{"compound": "RuCuAg", "space_group": "P3m1, trigonal", "method": "DFT-PBEsol", "single-crystal elastic constant C13 [GPa]": 113.2, "single-crystal elastic constant C33 [GPa]": 292.4, "single-crystal elastic constant C44 [GPa]": 57.44, "intraband plasma frequency ω_p (isotropic average) [eV]": 6.290, "unscreened plasma energy in the basal plane [eV]": 6.858, "intraband plasma energy for polarisation parallel to the c axis [eV]": 4.964}
{"compound": "AuCu3-type Ga3Sc", "expt.": "electron–phonon coupling constant = 0.45 (by McMillan's formula, inverted McMillan formula from Tc and the Debye temperature)", "method": "DFT-r2SCAN", "remark": "doubtful", "λ": 0.583}
{"compound": "Ti3InN", "space_group": "Pm-3m", "method": "DFT-PBEsol", "mean atomic volume [Å³/atom]": 14.3}
{"compound": "NbTiB", "space_group": "P3m1, trigonal", "system": "in the TiNbC lattice", "method": "DFT-PBEsol", "theoretical band gap [eV]": 0.00}